FeOCl (iron(III) oxychloride) (space group Pmmn, no. 59) was studied in r2SCAN+U+rVV10, where its unit-cell edge length a equals 3.297 Å, its cell parameter along the b axis equals 3.779 Å and its c lattice constant equals 7.900 Å. When it is measured, a = 3.79 Å (on the paper's own axes). magnesium aluminium oxide spinel was studied in HSEsol, where its unit-cell edge length a equals 8.034 Å. In the lab, MgAl2O4 (Fd-3m) shows a = 8.08 Å (spinel, 299 K, X-ray diffraction). Within B3LYP, YRh₂ (space group Fd3̄m, no. 227) is found to have a unit-cell edge length a of 7.575 Å. Experiment gives YRh2 (Fd-3m) a = 7.459 Å (C15 Cu2Mg type). CdP₄ (cadmium tetraphosphide) (space group P2₁/c, no. 14) was studied in vdW-DF3-opt2, where its unit-cell edge length a equals 5.268 Å, its cell parameter along the b axis equals 5.157 Å, its c lattice constant equals 7.655 Å and its lattice angle β equals 99.42 deg. In the lab, it shows a = 5.27, b = 5.19, c = 7.66 Å (X-ray diffraction, on the paper's own axes). wurtzite cadmium(II) selenide (space group P6₃mc, no. 186) was studied in r²SCAN, where its unit-cell edge length a equals 4.339 Å and its c lattice constant equals 7.071 Å. When CdSe (P63mc) is measured, a = 4.3, c = 7.011 Å (hexagonal, 297 K). Li₂Pt₃B (space group P4₃32, no. 212) was studied in r2SCAN+rVV10, where its unit-cell edge length a equals 6.767 Å. Experiment gives it a = 6.755 Å (filled β-Mn type). Within r²SCAN, Ca(OH)2 (space group P-3m1) is found to have a unit-cell edge length a of 3.582 Å and a c lattice constant of 4.829 Å. When it is measured, a = 3.593 Å (portlandite, cadmium iodide type). MoF₅ (molybdenum(V) fluoride) (space group C2/m, no. 12) was studied in BEEF-vdW, where its unit-cell edge length a equals 9.836 Å, its cell parameter along the b axis equals 14.536 Å, its c lattice constant equals 5.355 Å and its lattice angle β equals 93.73 deg. Experiment gives it a = 9.472, b = 14.12, c = 5.086 Å (single crystal, 100 K, single-crystal XRD, on the paper's own axes). Within optB86b-vdW, perovskite potassium trifluorocobaltate(II) (space group Pm3̄m, no. 221) is found to have a unit-cell edge length a of 4.060 Å. In the lab, it shows a = 4.069 Å. Within SCAN, KCu₃S₂ (space group C2/m, no. 12) is found to have a unit-cell edge length a of 14.441 Å, a cell parameter along the b axis of 3.849 Å, a c lattice constant of 8.211 Å and a lattice angle β of 112.96 deg. As measured, it has a = 14.773, b = 3.946, c = 8.182 Å (single crystal, X-ray diffraction, on the paper's own axes). Co₂Al₅ (space group P6₃/mmc, no. 194) was studied in r2SCAN+D4, where its unit-cell edge length a equals 7.587 Å and its c lattice constant equals 7.495 Å. In the lab, it shows a = 7.672, c = 7.605 Å. Sm₄GaSbS₉ (space group Aea2, no. 41) was studied in DFT-LDA, where its unit-cell edge length a equals 13.436 Å, its cell parameter along the b axis equals 13.693 Å and its c lattice constant equals 13.983 Å. Experimentally, it has a = 13.64, b = 13.983, c = 14.166 Å (293 K, diffraction, on the paper's own axes). orthorhombic calcium metatantalate was studied in GGA-PBE, where its unit-cell edge length a equals 11.201 Å, its cell parameter along the b axis equals 7.568 Å and its c lattice constant equals 5.414 Å. Experiment gives it a = 11.068, b = 7.505, c = 5.378 Å (diffraction, on the paper's own axes). Within BLYP, Pd2Al (space group Pnma) is found to have a unit-cell edge length a of 5.712 Å, a cell parameter along the b axis of 4.113 Å and a c lattice constant of 7.945 Å. Within r2SCAN0, spinel zinc thiochromite is found to have a unit-cell edge length a of 10.004 Å. In the lab, ZnCr2S4 (Fd-3m) shows a = 9.983 Å (cubic spinel, powder, 300 K, X-ray diffraction). Within BLYP, GdPd₃ (space group Pm3̄m, no. 221) is found to have a unit-cell edge length a of 4.233 Å. In experiments on it, a = 4.092 Å (cubic AuCu3 type, 300 K, powder X-ray diffraction). CsCl-type YIr was studied in DFT-LDA, where its unit-cell edge length a equals 3.358 Å. When it is measured, a = 3.4 Å. NdTe2 (space group P4/nmm) was studied in optB88-vdW, where its unit-cell edge length a equals 4.535 Å and its c lattice constant equals 9.113 Å. In experiments on it, a = 4.377, c = 9.06 Å (Cu2Sb type). Within r2SCAN+rVV10, Mn₂Mo₃O₈ (space group P6₃mc, no. 186) is found to have a unit-cell edge length a of 5.769 Å and a c lattice constant of 10.173 Å. Experiment gives Mn2Mo3O8 (P63mc) a = 5.797 Å (Zn2Mo3O8 type, hexagonal). β-FeSe (space group P4/nmm) was studied in r²SCAN, where its unit-cell edge length a equals 3.936 Å and its c lattice constant equals 5.760 Å. As measured, it has a = 3.774, c = 5.525 Å (tetragonal, PbO type, Se-deficient FeSe1-x). Within revPBE+D3, spinel CdIn2O4 (space group Fd-3m) is found to have a unit-cell edge length a of 9.264 Å. When it is measured, a = 9.165 Å (spinel). Within LAK, HfB2O5 (space group P21/c) is found to have a unit-cell edge length a of 4.408 Å, a cell parameter along the b axis of 6.938 Å, a c lattice constant of 9.006 Å and a lattice angle β of 90.72 deg. When HfB2O5 (P21/c) is measured, a = 4.385, b = 6.906, c = 8.976 Å (X-ray diffraction, on the paper's own axes). Within revPBE, phenacite-type lithium orthomolybdate is found to have a unit-cell edge length a of 14.743 Å and a c lattice constant of 9.834 Å. When it is measured, a = 14.318, c = 9.576 Å (150 K, diffraction). NaLuS₂ (sodium lutetium sulfide) (space group R3̄m, no. 166) was studied in OFR2, where its unit-cell edge length a equals 3.852 Å and its c lattice constant equals 19.639 Å. Experimentally, it has a = 3.887, c = 19.706 Å (293 K, diffraction). Within MS2, MnGa4 (space group Im-3m) is found to have a unit-cell edge length a of 5.536 Å. Experimentally, it has a = 5.596 Å (cubic PtHg4 type, 300 K, powder X-ray diffraction). InSb₂S₄Cl (space group C2/m, no. 12) was studied in vdW-DF2, where its unit-cell edge length a equals 20.674 Å, its cell parameter along the b axis equals 4.032 Å, its c lattice constant equals 11.946 Å and its lattice angle β equals 117.82 deg. When InSb2S4Cl (C2/m) is measured, a = 19.877, b = 3.852, c = 11.484 Å (293 K, X-ray diffraction, on the paper's own axes). CsYTe3O8 (space group R-3) was studied in HSE, where its unit-cell edge length a equals 7.337 Å and its c lattice constant equals 29.214 Å. Experimentally, it has a = 7.377, c = 28.933 Å (298 K, diffraction). B2 TiOs (space group Pm-3m) was studied in optB88-vdW, where its unit-cell edge length a equals 3.091 Å. Experimentally, TiOs (Pm-3m) has a = 3.077 Å (B2). Within DFT-LDA, Sc₅Pb₃ (space group P6₃/mcm, no. 193) is found to have a unit-cell edge length a of 8.353 Å and a c lattice constant of 6.027 Å. Experiment gives it a = 8.467, c = 6.158 Å (diffraction). FeB-type lanthanum monosilicide (space group Pnma, no. 62) was studied in B3LYP, where its unit-cell edge length a equals 8.596 Å, its cell parameter along the b axis equals 4.056 Å and its c lattice constant equals 6.131 Å. Experimentally, it has a = 8.392, b = 3.999, c = 6.062 Å (X-ray diffraction, on the paper's own axes). Ba3V2O8 (space group R-3m) was studied in r2SCAN0, where its unit-cell edge length a equals 5.767 Å and its c lattice constant equals 21.227 Å. In experiments on Ba3V2O8 (R-3m), a = 5.773, c = 21.339 Å (diffraction). pyrochlore yttrium dititanate was studied in HSEsol, where its unit-cell edge length a equals 9.993 Å. Experiment gives it a = 10.09 Å (pyrochlore, X-ray diffraction).